First-principles data

Cu2B2S3Se (space group C2, monoclinic) by r²SCAN (remark: without LO-TO splitting) => highest Γ-point phonon frequency 643 cm-1
CaMgTl2BrCl5 (space group P1, triclinic), at 1 GPa by r²SCAN (remark: doubtful; without LO-TO splitting) => highest Γ-point phonon frequency 299 cm-1
MgTiAu2 (space group P63/mmc) by GGA-PBEsol (remark: without LO-TO splitting) => highest Γ-point phonon frequency 323 cm-1
ZrSn2S6 (space group C2/m) by r2SCAN+D3(BJ) (remark: without LO-TO splitting) => highest Γ-point phonon frequency 341 cm-1
WMoO6 (space group R3m, rhombohedral) by N12 (remark: without LO-TO splitting) => highest Γ-point phonon frequency 1050 cm-1
silver aluminate (space group P63/mmc, hexagonal) by r²SCAN (remark: without LO-TO splitting) => highest Γ-point phonon frequency 807 cm-1 [observed: AgAlO2 (3-layer polytype, R-3m): highest zone-centre phonon = 711 cm⁻¹ (powder, Raman)]
PdAl (space group P213), +2% biaxial strain in the (001) plane by HSEsol (remark: without LO-TO splitting) => highest Γ-point phonon frequency 341 cm-1
cobalt monoboride (space group Pnma, orthorhombic), +4.5% shear strain between [001] and [010] by BEEF-vdW (remark: without LO-TO splitting) => highest Γ-point phonon frequency 738 cm-1
MgVGe (space group P4/nmm, tetragonal) by PET-MAD-S 1.6 (machine-learned potential) (remark: without LO-TO splitting) => highest Γ-point phonon frequency 309 cm-1
YZn2Ge (space group P4/mmm, tetragonal), +1.6% biaxial strain in the (001) plane by HSE (remark: without LO-TO splitting) => highest Γ-point phonon frequency 206 cm-1
SrCaAl (space group P4/nmm, tetragonal), on the lattice of SrCaZn by HSEsol (remark: without LO-TO splitting) => highest Γ-point phonon frequency 215 cm-1
Ca2AsPS6 (space group R3, rhombohedral), -0.5% biaxial strain in the (0001) plane by rVV10 (remark: without LO-TO splitting) => highest Γ-point phonon frequency 533 cm-1
BaCu2GeS4 (space group P3121, trigonal), -0.8% biaxial strain in the (0001) plane by GGA-PBEsol (remark: without LO-TO splitting) => highest Γ-point phonon frequency 389 cm-1
InGa5P3Sb3 (space group P3m1) by MACE-MPA-0 (machine-learned potential) (remark: without LO-TO splitting) => highest Γ-point phonon frequency 331 cm-1
LiCaZnF6 (space group P312, trigonal) by PET-MAD-S 1.6 (machine-learned potential) (remark: without LO-TO splitting) => highest Γ-point phonon frequency 470 cm-1
ThTeF2 (space group Pmmn, orthorhombic) by PET-OMat-S (machine-learned potential) (remark: without LO-TO splitting) => highest Γ-point phonon frequency 366 cm-1
SrAgZn2In (space group Imm2, orthorhombic) by GGA-PBEsol (remark: without LO-TO splitting) => highest Γ-point phonon frequency 176 cm-1
CaMgS2O8 (space group P-3m1, trigonal) by GGA-PBEsol (remark: without LO-TO splitting) => highest Γ-point phonon frequency 1167 cm-1
AlB2N2P (space group I-4m2) by r²SCAN (remark: without LO-TO splitting) => highest Γ-point phonon frequency 957 cm-1
NbRhSn (space group F-43m) by r²SCAN (remark: without LO-TO splitting) => highest Γ-point phonon frequency 222 cm-1
Ti4PdAg (space group Cmmm, orthorhombic) by HSE (remark: without LO-TO splitting) => highest Γ-point phonon frequency 323 cm-1
CsRbHOCl (space group P1, triclinic), +1.5% biaxial strain in the (001) plane by HISS (remark: doubtful: the cell may not be fully relaxed; without LO-TO splitting) => highest Γ-point phonon frequency 3953 cm-1
HfPtPdCu (space group I-4m2, tetragonal), +2.4% biaxial strain in the (001) plane by GGA-PBEsol (remark: without LO-TO splitting) => highest Γ-point phonon frequency 173 cm-1
NiZn2Al6 (space group P-62m) by HSE (remark: without LO-TO splitting) => highest Γ-point phonon frequency 323 cm-1
AgCuZnGeS4 (space group I-4, tetragonal) by GGA-PBEsol (remark: without LO-TO splitting) => highest Γ-point phonon frequency 362 cm-1
NiCu4 (space group I4/m, tetragonal), +2.4% biaxial strain in the (001) plane by EAM (force field) (remark: without LO-TO splitting) => highest Γ-point phonon frequency 232 cm-1
PbGeTe4 (space group I422, tetragonal), -0.5% biaxial strain in the (001) plane by GGA-PBEsol (remark: without LO-TO splitting) => highest Γ-point phonon frequency 163 cm-1
TiSnO4 (space group I41/amd, tetragonal) by r²SCAN (remark: without LO-TO splitting) => highest Γ-point phonon frequency 904 cm-1
BeO2 (space group Pa-3), +2% biaxial strain in the (001) plane by r²SCAN (remark: without LO-TO splitting) => highest Γ-point phonon frequency 952 cm-1
Pd2AgZn (space group Fm-3m, cubic), at 8 GPa by HISS (remark: without LO-TO splitting) => highest Γ-point phonon frequency 217 cm-1
Na2BaSrP2 (space group P-4m2) by PET-OMAD-S (machine-learned potential) (remark: without LO-TO splitting) => highest Γ-point phonon frequency 220 cm-1
α-titanium, +1.2% biaxial strain in the (10-10) plane by EAM (force field) (remark: without LO-TO splitting) => highest Γ-point phonon frequency 304 cm-1